DFT results

Q: What does rVV10 give for TaPt₂SSe₅ [#156] (-1.6% biaxial strain parallel to (0001))?
A: The volume is 22.0 Å³/atom.

Task: estimate the HSE06+D3(BJ) result for ZrSnS3Se [P3m1].
Answer: volume 22.3 Å³/atom

Q: What does DFT-LDA give for PSF3 [Pmn21] (at 1.5 GPa)?
A: The volume is 14.9 Å³/atom.

Q: What does SevenNet-0 (machine-learned potential) give for Hf3SiO8 [I-42m]?
A: The volume is 10.7 Å³/atom.

In experiments on unstrained Cu3PSe4 (Pmn21), the volume is 20.39 Å³/atom (diffraction).
Task: estimate the HSE06 hybrid DFT result for Cu3PSe4 [P-43m] (+1% biaxial strain in the (001) plane).
Answer: volume 21.0 Å³/atom

Q: What does optPBE-vdW give for W₂IrNi [#47]?
A: The volume is 14.5 Å³/atom.

Task: estimate the DFT (PBEsol) result for Si₅Sn [#119].
Answer: volume 22.1 Å³/atom

Task: estimate the DFT (PBEsol) result for Ta₄Nb₃ [#166].
Answer: volume 17.6 Å³/atom

Q: What does HISS give for Sn2SiGeO8 [I-4m2]?
A: The volume is 10.7 Å³/atom.

Task: estimate the OFR2 result for HfAu₅ [#189].
Answer: volume 17.5 Å³/atom

Task: estimate the rVV10 result for Sb₄O₂S₂TeSe [#8] (uniaxial [010] strain of -2%).
Answer: volume 24.6 Å³/atom

Q: What does HSE06 hybrid DFT give for YCdCu [#107]?
A: The volume is 21.2 Å³/atom.

Q: What does GFN1-xTB (tight binding) give for ordered AgBr₀.₂I₀.₈ [#139] (-2% biaxial strain parallel to (110))?
A: The volume is 27.5 Å³/atom.

Q: What does r2SCAN+rVV10 give for HfSnPtS₆ [#149]?
A: The volume is 22.2 Å³/atom.

Q: What does DFT (PBEsol) give for BaPtBiO₆ [#149] (uniaxial [112̄0] strain of +1%)?
A: The volume is 16.3 Å³/atom.

Task: estimate the HSE06 hybrid DFT result for Tl₂Li₃I₅ [#12].
Answer: volume 35.0 Å³/atom